| Compound | Symmetry | Case | Functional | Average volume per atom [Å3/atom] | lab value |
|---|---|---|---|---|---|
| tetragonal ordered FeIn0.2Al0.8 | No. 123 | - | MACE-MPA-0 (machine-learned potential) | 13 | - |
| monoclinic Sr5CaO6 | No. 12 | -1% biaxial strain in the (010) plane | rigid-ion Morse (force field) | 16 | - |
| triclinic C20H20S2 | No. 2 | at 1 GPa | rVV10 | 9 | C20H20S2 (P-1) at ambient pressure: volume = 10.03 Å³/atom (300 K, diffraction) |
| monoclinic LaYAg3Zn | No. 8 | -2% biaxial strain in the (100) plane | r²SCAN | 22 | - |
| monoclinic CsAgAu2Se2 | No. 12 | C2/m order with 67% unlike pairs | PBEsol | 31 | - |
| orthorhombic Sc3SbIn2F14 | No. 44 | at 20 GPa | r²SCAN | 13 | - |
| monoclinic HfPtSSe3 | No. 8 | - | r²SCAN+D3(BJ) | 23 | - |
| orthorhombic Mg3PdAu5Zn3 | No. 44 | +0.5% uniaxial strain along [100] | PBEsol | 16 | - |